Simulation summary

DFT (PBE) run on TiSiC₂ (P3m1), substitutional N impurity at the C site (site 6 of 8), 1/24 substitution finished: total magnetic moment per cell = 0.998 μB, largest single-site spin moment (m_max) = 0.134 μB
DFT (PBE) run on L12 Ni₃Pd (remark: doubtful: it includes the strain energy of another functional's geometry) finished: alloy formation energy referenced to the Fm-3m phases of nickel and palladium = 29.58 meV atom⁻¹
DFT (PBE) run on Sr2TiSnO6 (I4/m), (100) surface, 8.5 Å film finished: surface energy = 0.96 J m-2
PBE0@PBE run on AlGaN2 (R-3m) finished: calculated band gap = 4.12 eV
optB88-vdW run on RbNaS3 (Cmc21) finished: directional harmonic mean hole mass ⟨1/mh*⟩⁻¹ = 2.330 m_0
r2SCAN+SOC run on In₂Ga₄P₃Sb₃ (Pmm2), neutral Ga on the Sb site (site 2 of 2), 24 atoms/cell finished: DOS near EF (about ±0.4 eV) = 0.159 states/eV per atom
HSE06@PBE run on LiOH (P4/nmm), sheet, 1 layer finished: calculated direct gap Eg,dir = 5.618 eV
PET-MAD-S 1.6+D3(BJ) (machine-learned potential) run on WMoS₂Se₂ (Cm), 2D sheet, 2 monolayers finished: cleavage energy Ecl = 0.47 J m-2
GFN1-xTB (tight binding) run on Al₇GaP₂As₆ (Imm2) finished: V/N = 21.7 Å³/atom
PET-OMat-S (machine-learned potential) run on Hf4CN2 (I4/mmm) finished: V/N = 13.6 Å³/atom
DFT (PBEsol) run on Hg₃SeTe₂ (P3m1), (11-20)-oriented surface, 4.5 Å thick finished: surface energy = 0.14 J m-2
DFT (PBE) run on MoSiC₂ (P3m1), substitutional Nb impurity at the Mo site (site 1 of 2), 1/8 substitution finished: DOS near EF (about ±0.4 eV) = 0.372 states/eV per atom
DFT (PBEsol) run on Si₂CGe (Pmn2₁), (100)-oriented surface, 9.9 Å thick finished: surface energy = 0.68 J m-2
r2SCAN meta-GGA run on PdSn₄ (Ccce) finished: enthalpy of formation = -0.15 eV atom⁻¹; vs experimental value: formation enthalpy = -135 kJ/mol, or -0.2798 eV/atom
DFT (PBEsol) run on RhNiAl₂ (P4/mmm), (110)-oriented surface, 6.3 Å thick finished: DOS near EF (about ±0.2 eV) = 0.487 states/eV per atom
r2SCAN+rVV10 run on alpha-Sr₂VO₄, (001)-oriented surface, 18.9 Å thick finished: DOS near EF (about ±0.2 eV) = 0.322 states/eV per atom, spin polarization P close to the Fermi level = 98.07 %, largest single-site spin moment (m_max) = 1.016 μB